Computed values

MoN (space group P6_3/mmc) | DFT-PBEsol | volume per atom: 10 Å³ per atom; vs lab value: MoN (P63mc): volume = 10.01 Å³/atom (diffraction)
WVGe4 (space group C2/m), -0.8% biaxial strain in the (100) plane | vdW-DF2 | volume per atom: 17 Å³ per atom